Computed values

| Compound | Space group | System | Theory | Remark | Result | expt. |
|---|---|---|---|---|---|---|
| Sn2WMoS8 | Pmm2 | -4.5% biaxial strain in the (100) plane, other dimensions held | r2SCAN+rVV10 | - | density of states within about 0.4 eV of the Fermi level 0.301 states/eV per atom | - |
| AgGaSSe | - | sheet | LDA | doubtful | work function 5.85 eV | - |
| cubic AgInLi2 | F-43m | - | PBEsol | - | density of states within about 0.2 eV of the Fermi level 0.316 states/eV per atom; mean Fermi velocity 10.48 10⁵ m/s | - |
| tetragonal FeNbO6Pb2 | P4/mmm | +2.4% biaxial strain in the (001) plane, other dimensions held | PBE | not the ground state | net magnetic moment 0.43 μB per atom | - |
| PbGe9 | Imm2 | - | PBEsol+SOC | - | density of states within about 0.2 eV of the Fermi level 0.082 states/eV per atom | - |
| orthorhombic As2CaSi2Zr | Imm2 | - | PBE | - | density 4.490 g/cm³; mean distance to the nearest neighbour 2.604 Å; lattice constant a 3.661 Å; lattice constant b 3.666 Å; lattice constant c 18.59 Å; mean distance from the As site to its first shell of neighbours 2.485 Å | - |
| rhombohedral Ga5InP4 | R3m | - | SevenNet-0 (machine-learned potential) | - | elastic constant C44 19.08 GPa; Poisson's ratio (Hill average) 0.335; longitudinal speed of sound in a polycrystal 4.381 km/s; transverse speed of sound in a polycrystal 2.182 km/s; elastic Debye temperature 259.4 K | - |
| orthorhombic Al3As2Sb | Imm2 | - | PBEsol | - | mean electron effective mass 0.32 electron masses | - |
| β-manganese(IV) oxide | - | -0.5% biaxial strain in the (100) plane | PBEsol | - | volume 9.1 Å³ per atom | unstrained MnO2 (P42/mnm): volume = 9.24 Å³/atom (diffraction) |
| trigonal CdMg3O4 | P3m1 | - | PET-OMat-S (machine-learned potential) | - | bulk modulus 105 GPa | - |
| rhombohedral GaIn2O6Sc | R3 | -1.2% biaxial strain in the (0001) plane | LDA | - | volume 11.3 Å³ per atom | - |
| KRb3Ni2O4 | Amm2 | +1.2% biaxial strain in the (001) plane | SevenNet-l3i5 (machine-learned potential) | - | volume 23.3 Å³ per atom | - |